First-principles data

Calculations on Sr₂NbVO₆ (I4₁/amd) with DFT (r2SCAN) yield an enthalpy of formation of -3.13 eV/atom. With r²SCAN+U, we obtain for Li₂Mg₂Ni₂IrO₈ (Cmm2) a mean atomic volume of 9.7 Å³/atom. Calculations on Nb₂MoZn₆ (R3̄m) with DFT (r2SCAN) yield a net magnetic moment μ of 0.00 μB per atom. With DFT (r2SCAN), we obtain for LaPtNbO₆ (P312) an enthalpy of formation of -2.41 eV/atom. Calculations on CaGeO₄ (P1) with DFT (r2SCAN) yield a maximum atomic magnetic moment μ_max of 0.56 μB, a saturation magnetisation μ_0M_s of 0.02 T and a magnetic energy difference ΔE = E_other − EFM (lowest-energy other order) of -35 meV per magnetic atom. Calculations on CeCoB₄ (Pbam) (compare: structure) with PBEsol against the same structure relaxed again yield an E − E_ref (PBEsol, ref: lower-energy structure in the trial report) of 47 meV per atom. Calculations on CuFeGaRhO5 (P3m1) with r²SCAN+U+rVV10 yield an E(lowest collinear) − E(spin spiral) of 19.7 meV per magnetic atom, a twist rate of the spin spiral of 781 ° per nm, a spin-spiral period of 5 angstrom and a canting angle from collinear alignment of the spin spiral's closest spins that rotate relative to each other of 60 degrees. Calculations on Zn₂FeTa₂O₈ (C2/c) with r²SCAN+U+rVV10 yield an elastic shear modulus of 52 GPa and a Young's modulus of elasticity of 139 GPa. Calculations on La₂Pd₃Ge (R3̄m) with DFT (r2SCAN) yield a net magnetic moment μ of 0.00 μB per atom. Calculations on ZnTiN₂ (I4̄2d) with DFT (r2SCAN) yield a bulk modulus K of 172 GPa. Calculations on VSiF₇ (P1̄) with r²SCAN+U+rVV10 (remark: the magnetic order is undecided) yield a net magnetic moment μ of 0.22 μB per atom. Calculations on KMnCl3 (Pnma) with r²SCAN+U+rVV10 yield an elastic shear modulus of 16 GPa and a Young's modulus of elasticity of 42 GPa. In the lab, SiO2 (P42/mnm) shows a volume of 7.79 Å³/atom (diffraction). Calculations on stishovite (SiO₂) with DFT (r2SCAN) yield a mean atomic volume of 7.8 Å³/atom. With DFT (r2SCAN), we obtain for ZrCo₃Ge₃ (R3̄m) (remark: the magnetic order is undecided) a maximum atomic magnetic moment μ_max of 0.20 μB, a saturation magnetisation μ_0M_s of 0.06 T, a magnitude of the spin polarisation P at the Fermi energy of 24 % and a magnetic energy difference ΔE = E_other − EFM (lowest-energy other order) of 1 meV per magnetic atom. Calculations on LaMn₂P₄ (I4/mmm) with DFT (r2SCAN) yield a bulk modulus K of 108 GPa. With r²SCAN+rVV10, we obtain for Ni₄Pd (I4/m) a calculated band gap Eg of 0.00 eV.